Computed values

When a neutral Ag vacancy (V_Ag) in rhombohedral intermetallic Sc4Ag2ZnAl (R-3m) (32 atoms per supercell) is calculated with HSEsol, the N(E) within ~0.4 eV of EF is 0.558 states/eV per atom.
When monoclinic Ta2CdBr6 (tantalum cadmium bromide) (C2/m) is calculated with rev-vdW-DF2, the N(E) within ~0.4 eV of EF is 0.337 states/eV per atom.
When a neutral Nb vacancy (V_Nb) (next to 8 Nb) in tetragonal intermetallic TiTa2Nb5 (I4/mmm) (32 atoms per supercell) is calculated with TASK, the N(E) within ~0.4 eV of EF is 1.343 states/eV per atom.
When Hg substituting for Tl in Tl3NbS4 (I-43m) (8.33% Hg) is calculated with TASK, the total magnetization of the cell is 0.991 μB and the highest spin magnetic moment among all atomic sites is 0.354 μB.
When monoclinic Cu2GeSTe2 (Cm) is calculated with rMS-RPBEl, the N(E) within ~0.4 eV of EF is 0.295 states/eV per atom.
When an atomically thin sheet of monoclinic Sn3S2Se4 (C2/m) (1L) is calculated with r2SCAN+D3(BJ), the EA is 5.2 eV.
We ran r²SCAN on a neutral Ga self-interstitial (Ga_i) in rhombohedral Ga3Al4P2As5 (R3m) (56 atoms per supercell) and found that its calculated largest Eg near the Fermi energy is 0.920 eV and its calculated electronic gap between occupied and empty levels is 0.000 eV.
We ran PBEsol on Ni2Mo3O8 (P63mc) and found that its highest spin magnetic moment among all atomic sites is 1.514 μB. Measurements on Ni2Mo3O8 (P63mc) find an ordered moment of 1.47 μB (hexagonal, polar honeycomb M2Mo3O8 type, single crystal, for Ni, 2 K, single-crystal neutron diffraction).